Simulation summary

rVV10 run on zinc-blende CdS (space group #216) finished: atomic volume = 26.3 Å³ per atom [measured: volume 24.81 Å³/atom (diffraction)]
LDA run on rhombohedral CTiO4 (space group #166), at a pressure of 8 GPa finished: atomic volume = 14.6 Å³ per atom
MACE-MPA-0 (machine-learned potential) run on tetragonal Ba2FeTaO6 (space group #123), at a pressure of 6 GPa finished: atomic volume = 13.4 Å³ per atom
PET-MAD-S 1.6 (machine-learned potential) run on trigonal In2NAs (space group #156) finished: atomic volume = 21.4 Å³ per atom
r2SCAN run on trigonal GeC5 (space group #156), under biaxial strain of -1.2% in the (0001) plane finished: atomic volume = 7.6 Å³ per atom
rev-vdW-DF2 run on monoclinic TiSiP2I2 (space group #6) finished: atomic volume = 25.6 Å³ per atom
PBE+D3(BJ) run on monoclinic Mo3ReS6Se2 (space group #8), under biaxial strain of -1.5% in the (100) plane finished: atomic volume = 17.3 Å³ per atom
MACE-MPA-0 (machine-learned potential) run on cubic CoCu (space group #221) finished: atomic volume = 11.7 Å³ per atom
PBEsol run on orthorhombic perovskite BaTiO3, under biaxial strain of +2% in the (001) plane finished: atomic volume = 13.1 Å³ per atom [measured: unstrained BaTiO3 (Amm2): volume 12.85 Å³/atom (diffraction)]
CHGNet 0.3.0 (machine-learned potential) run on orthorhombic Si2GeO6 (space group #21), under biaxial strain of -1.5% in the (100) plane finished: atomic volume = 14.7 Å³ per atom
MACE-MPA-0 (machine-learned potential) run on monoclinic La3Al3N2O6 (space group #8), +3% strain applied along the [010] axis finished: atomic volume = 15.6 Å³ per atom
PBE+D3(BJ) run on trigonal In2S2Se (space group #164) (remark: doubtful) finished: atomic volume = 27.1 Å³ per atom
PBEsol run on monoclinic Ge2Sn2S3Se (space group #6), at a pressure of 4 GPa finished: atomic volume = 20.8 Å³ per atom
r2SCAN run on cubic Al4AsN3 (space group #215) finished: atomic volume = 13.0 Å³ per atom
MACE-MPA-0 (machine-learned potential) run on rhombohedral Si5CGe4 (space group #160), +1% strain applied along the [0001] axis finished: atomic volume = 19.7 Å³ per atom
PET-OMat-S (machine-learned potential) run on D03 Fe3Si, at a pressure of 20 GPa finished: atomic volume = 10.0 Å³ per atom [measured: Fe3Si (Fm-3m) at ambient pressure: volume 11.34 Å³/atom (diffraction)]
r2SCAN run on cubic perovskite SrSnO3 finished: atomic volume = 13.4 Å³ per atom [measured: SrSnO3 (Pnma): volume 13.13 Å³/atom (diffraction)]
r2SCAN run on cubic Cs3LuBr6 (space group #225), at a pressure of 1.5 GPa finished: atomic volume = 41.9 Å³ per atom
PBEsol run on monoclinic ScAl3N4 (space group #6) finished: atomic volume = 11.3 Å³ per atom
PBE run on tetragonal HfGeO4 (space group #119) finished: atomic volume = 12.6 Å³ per atom [measured: HfGeO4 (I41/a): volume 10.34 Å³/atom (diffraction)]
LDA run on monoclinic IrBi2 (space group #14) finished: atomic volume = 24.3 Å³ per atom
GFN1-xTB (tight binding) run on orthorhombic Ti3HfCN3 (space group #38), under biaxial strain of +0.75% in the (100) plane finished: atomic volume = 9.8 Å³ per atom
PBEsol run on orthorhombic WFe (space group #65), under biaxial strain of -1.2% in the (001) plane finished: atomic volume = 13.2 Å³ per atom
PET-OMAD-S+D3(BJ) (machine-learned potential) run on monoclinic WMo3S4Se4 (space group #6) finished: atomic volume = 17.6 Å³ per atom
PBEsol run on rhombohedral Ti5CN4 (space group #166) finished: atomic volume = 9.4 Å³ per atom
PET-OMat-S (machine-learned potential) run on monoclinic HfMn3Fe3Ge6 (space group #3), +1% strain applied along the [100] axis finished: atomic volume = 14.0 Å³ per atom
PBE run on monoclinic Co2Ni2GeSi3 (space group #6) finished: atomic volume = 12.3 Å³ per atom
vdW-DF-cx run on tetragonal Ba2S3 (space group #109), +3% strain applied along the [001] axis finished: atomic volume = 28.3 Å³ per atom
SevenNet-0 (machine-learned potential) run on rhombohedral CoNi4Si10 (space group #166), +1.5% strain applied along the [0001] axis finished: atomic volume = 13.3 Å³ per atom
PBE run on cubic Mn2Ta2O7 (space group #227), spin polarisation off finished: atomic volume = 10.3 Å³ per atom
r2SCAN run on orthorhombic AgCuIn2 (space group #25) finished: atomic volume = 19.3 Å³ per atom
PBE run on 2H-InCuO2 (space group P63/mmc), at 3 GPa finished: atomic volume = 13.9 Å³ per atom [measured: InCuO2 (R-3m) at ambient pressure: volume 13.60 Å³/atom (diffraction)]